First-principles data

- Li2SrZrCl8 in P-1: r2SCAN+rVV10 mh* (7° from b) 1.6 m0, mh* (8° from a*) 6.9 m0, hole effective mass at 2° from the c* axis 33 m0
- Zr4Rh3Pt in Pm: r2SCAN meta-GGA single-crystal elastic constant C46 -0.5 GPa
- Ba2InSi in Amm2: r2SCAN meta-GGA occupation n_3p per Si atom 3.6, occupied Si 3p band center relative to the Fermi level -1.69 eV
- C12H24Br8Fe2N24Zn in P-3: r2SCAN+rVV10 volume per atom 13.3 Å^3/atom
- Zr2IrAl3 in R-3m: r2SCAN meta-GGA Re(ε) at 633 nm -5.0, ε″(633 nm) 25
- Sc5CSe4 in I4/mmm: r2SCAN meta-GGA lightness in the CIE L*a*b* color space 55, CIELAB red-green coordinate a* -4, color parameter b* -1, CIELAB chroma C* 4
- YSc3Pt2 in Pmc21: r2SCAN meta-GGA single-crystal elastic constant C11 137 GPa, single-crystal elastic constant C12 87.0 GPa, single-crystal elastic constant C13 65.4 GPa, single-crystal elastic constant C22 135 GPa, single-crystal elastic constant C23 72.1 GPa, single-crystal elastic constant C33 125 GPa
- Y2TeS2 in P-3m1: r2SCAN+rVV10 mean atoms-in-molecules (AIM) basin volume for Y 15.4 Å3, mean atoms-in-molecules (AIM) basin volume for Te 43.1 Å3, mean atoms-in-molecules (AIM) basin volume for S 28.8 Å3
- CoPdTe4 in C2/m: r2SCAN+rVV10 absorption cross section per unit volume of a small sphere in water from 400 to 700 nm 17 μm²/μm³, absorption cross section per unit volume of a small sphere in water from 700 to 1350 nm 4.4 μm²/μm³
- C2H12Cl4N6Zn in P-1: r2SCAN+rVV10 volume per atom 11.6 Å^3/atom; vs experimental value: volume = 12.65 Å³/atom (295 K, diffraction)
- Gd3(BO3)2F3 in C2/c: r2SCAN meta-GGA effective hole mass along the crystallographic c axis 3.7 m0, hole eff. mass (b direction) 10 m0
- Sr2IrZn3Ga4 in P-4m2: r2SCAN meta-GGA D(EF) 0.45 per eV per atom
- Th(HSO4)2(SO4) in P-1: r2SCAN + SOC spin-orbit-induced spin splitting in the valence band 0.00 meV, valence-band spin-splitting coefficient α 0.00 eV Å, SOC-induced conduction-band spin splitting 0.00 meV, spin-splitting coefficient αCB 0.00 eV Å
- austenitic Ni2MnGa: r2SCAN meta-GGA free-carrier plasma energy without interband screening 6.76 eV, ħω of the lowest plasmon 15.38 eV, solar-weighted absorptance of an optically thick sample 41 %, luminous transmittance of a 10 nm thick film 29 %, mean imaginary dielectric constant ε₂ due to interband transitions at wavelengths of 800 to 2500 nm 7.8
- CeNCl in P4/nmm: r2SCAN shifted to the HSE06 gap computed blueshift of the absorption onset from the bandgap 0.12 eV, E_onset (direct absorption, α = 10/μm) 2.63 eV, absorption coefficient at 589 nm from direct transitions 0.00 per μm, ideal solar cell efficiency for a 0.5 μm thick absorber with direct absorption only 10.2 %
- ScMgPt2 in Cmmm: r2SCAN meta-GGA Re(ε) at 633 nm -11, ε″(633 nm) 12